Calculated properties

Formula  Symmetry  Case  Functional  Remark  Theoretical bandgap energy [eV]  experiment
HfZrNbSb (hafnium zirconium niobium antimonide)  I4/mmm  -  r²SCAN  -  0.0  -
Cr3Sn  Pm-3n  on the lattice of Cr3Al  BEEF-vdW  -  0.0  -
NbTe$_4$ (niobium telluride)  P4/mcc  +2.25% [001] uniaxial strain  HSE  -  0.0  unstrained NbTe4 (P4/mcc): band gap 0 eV (metallic, no gap)
CdHg3Se2Te2  R3m  at 2 GPa  vdW-DF-C09  -  0.0  -
NaRbLa2O4  P-6m2  -  evGW@r2SCAN  -  5.9  -
In$_3$PAsSb  Pm  -3.6% [100] uniaxial strain  r²SCAN  doubtful: the gap is so narrow that the bands may be crossed or inverted  0.1  -
Sn4S3Se  Amm2  -  HSE  -  0.6  SnS0.75Se0.25 (alloy, orthorhombic, Pnma): smallest direct gap 1.2 eV (film, UV-Vis transmission)
RhCu$_2$Al$_4$ intermetallic  Cmmm  biaxially strained by -1% in the (001) plane  optB86b-vdW  -  0.0  -
AlSbSe2Te  P3m1  -  rev-vdW-DF2  -  0.0  -
Li2SrO2  P-3m1  -  LDA  -  4.2  -
ordered Hf$_{0.5}$Zr$_{0.5}$Zn$_2$  Immm  -  vdW-DF3-opt1  -  0.0  -
C$_{10}$H$_6$Se$_2$  P$\bar{1}$  under 0.5 GPa  TPSSh  -  2.9  -